Simulation summary

## Ga2V2S5 (R3m)
r²SCAN results
volume: 20 Å^3/atom

## YMnBO5 (P21/c)
r2SCAN+U results
calculated VBM–CBM gap: 2.4 eV

## Cu2MnFeO4 (P-1)
r2SCAN+U results
maximum local magnetic moment: 3.97 μ_B
net magnetization: 0.00 T
energy of the lowest non-ferromagnetic order relative to the ferromagnetic state: -29 meV per magnetic atom

## Ba2Rh5B4 (Fmmm)
r²SCAN results
enthalpy of formation: -0.5 eV atom⁻¹

## Rb2CrS2 (Immm)
r2SCAN+rVV10 results
enthalpy of formation: -1.2 eV atom⁻¹

## GaV2O4 (I41/amd)
r2SCAN+U results
maximum local magnetic moment: 1.84 μ_B
net magnetization: 0.00 T
energy of the lowest non-ferromagnetic order relative to the ferromagnetic state: -155 meV per magnetic atom

## CoPdAu6 (Fm-3m)
GGA-PBEsol results
shear modulus G: 26 GPa
Young's modulus (Y): 75 GPa

## Sn2Si (P-1)
r²SCAN results
calculated VBM–CBM gap: 0.0 eV

## BiInSe2 (20-1) surface (C2/m)
r2SCAN+rVV10 results
remark: perhaps lowered by a distortion
E_surf: 0.4 J/m2

## VZn3 (P4/mmm)
r²SCAN results
volume: 14 Å^3/atom
experimental value: VZn3 (Pm-3m): volume = 14.24 Å³/atom (diffraction)

## bismuth manganese trioxide (BiMnO3) (P63cm)
r2SCAN+rVV10 results
remark: with spin-orbit coupling
decomposition energy (negative if stable): 122 meV per atom

## CoGeS3 (C2221)
HSE results
calculated VBM–CBM gap: 2.8 eV